DFT results

crystal, symmetry, case, experiment, theory, remark, result
Sb3AsTe6, P21/m, -, -, DFT (r2SCAN), -, V/N 35.3 A^3/atom
orthorhombic ruthenium diboride, -, -, bulk modulus = 281 GPa (X-ray diffraction under pressure), DFT-PBEsol, -, bulk elastic modulus 305 GPa
ScO2, C2/m, -, -, hybrid DFT (HSE06), -, theoretical band-gap energy 5.23 eV
NbTa4C4, I4/m, -, -, DFT-PBEsol, -, formation energy per atom -0.69 eV per atom
Li2ZrBr6, P-31m, Br vacancy, -, the study of a defect in DD-RSH-CAM (with r²SCAN+rVV10's lattice and size correction), -, deepest defect level from the nearest band edge (DD-RSH-CAM) 1.24 eV; DD-RSH-CAM donor ionisation energy E_CBM − E_D of the anion vacancy 1.24 eV
Mn16O31F, Fmm2, -, -, r²SCAN+U, "metallic, and in good metals electrons carry most of the heat", mean sound velocity (Debye average) 5.19 km/s; maximum speed of sound in any direction 10.09 km/s; min. single-crystal sound speed (all directions) 2.51 km/s; characteristic acoustic impedance of the polycrystalline material 44.8 MRayl; minimum lattice thermal conductivity at 300 K (Cahill model) 1.59 W/(m K)
BeMg24Ca7O32, Cm, -, -, r²SCAN0, -, net spin moment 0.00 Bohr magnetons per atom
IrTi15S32, R3m, -, -, DFT (r2SCAN), -, formation energy per atom -1.41 eV per atom
orthorhombic palladium disulfide, Pbca, -, density = 4.91 g/cm³, r²SCAN+rVV10, -, ρ_calc 4.95 g/cm³; energy above the convex hull of competing phases -30 meV/atom; cohesive energy 3.88 eV per atom
Rb2As3, Fmmm, -, -, r²SCAN+rVV10, -, formation energy per atom -0.54 eV per atom
half-Heusler SnCoNb, -, -, -, r²SCAN+rVV10, -, CB to CB+1 separation ΔE at the CBM k-point 0.10 eV; minimum splitting between the top two valence bands near the VBM 0.00 eV; smallest principal effective mass of holes 1.19 m0; m_h* along the heaviest direction 1.19 m0; depth of the highest opposite-spin valence state below the valence band maximum 0.00 eV; splitting between the top two valence bands at the VBM 0.00 eV
CuPd6Sb(31-2), C2/m, -, -, DFT (r2SCAN), -, WF 4.94 eV
B1 yttrium monotelluride, -, -, -, r²SCAN+rVV10, -, formation energy per atom -1.53 eV per atom
Ag3La20NaS32, I-4, -, -, r²SCANh, -, theoretical E_gap with SO coupling 2.52 eV; ρ_calc 5.17 g/cm³; energy above the convex hull of competing phases 20 meV/atom
spinel CdFe2O4, Fd-3m, (210) surface, -, r²SCAN+U+rVV10, may be polar, surface energy σ 1.60 J m-2
indium(I) tetrafluoroborate (InBF4), Pnma, -, volume = 16.09 Å³/atom (diffraction), r²SCAN+rVV10, -, V/N 14.8 A^3/atom